{"compound": "thallium(I) hexafluoroarsenate (TlAsF6)", "space_group": "#148", "method": "LDA", "calculated minimum direct band gap [eV]": 4.843}
{"compound": "F6Ge4S", "space_group": "#146", "system": "at 3 gigapascals", "method": "HSE06+D3(BJ)", "calculated minimum direct band gap [eV]": 4.040}
{"compound": "C2CuLi", "space_group": "#123", "method": "HSE", "remark": "doubtful", "calculated minimum direct band gap [eV]": 1.691}
{"compound": "boron monophosphide (BP)", "space_group": "#187", "system": "uniaxial strain ∥ [1-100]: -3%", "method": "HISS", "calculated minimum direct band gap [eV]": 1.400, "expt.": "BP (F-43m): smallest direct gap = 4.25 eV (film, photo- and electroreflectance)"}
{"compound": "AuBC4N4", "space_group": "P-43m", "method": "HSE", "calculated minimum direct band gap [eV]": 5.473}
{"compound": "MgAs2O6", "space_group": "P-31m", "method": "GGA-PBEsol", "calculated minimum direct band gap [eV]": 3.307}
{"compound": "wurtzite magnesium selenide", "system": "biaxial ε∥ = +1%, (0001) plane", "method": "GW (G₀W₀@r²SCAN)", "calculated minimum direct band gap [eV]": 4.359, "expt.": "unstrained MgSe (zinc blende, F-43m): band gap = 4.05 eV (300 K)"}
{"compound": "AsBr4Sb3Te4", "space_group": "#8", "method": "HSE06+D3(BJ)", "calculated minimum direct band gap [eV]": 1.035, "hole effective mass (harmonic mean over directions) [mₑ]": 0.919, "Hill shear modulus [GPa]": 13.13, "Hill Young's modulus EH [GPa]": 33.51, "ν (Hill average)": 0.276}
{"compound": "CF5NS2", "space_group": "P-1", "system": "at 1 GPa", "method": "OFR2", "calculated minimum direct band gap [eV]": 3.291}
{"compound": "AgAlS4Si", "space_group": "#82", "method": "M06-HF", "calculated minimum direct band gap [eV]": 9.202}
{"compound": "Br5Cs4Tl", "space_group": "#79", "system": "biaxial ε∥ = +1%, (001) plane", "method": "DD-r²SCANH+SOC", "calculated minimum direct band gap [eV]": 6.098}
{"compound": "Cu2ZnSnS3Se", "space_group": "P1", "system": "+2% uniaxial strain along [010], other dimensions held", "method": "evGW@r²SCAN", "calculated minimum direct band gap [eV]": 0.533}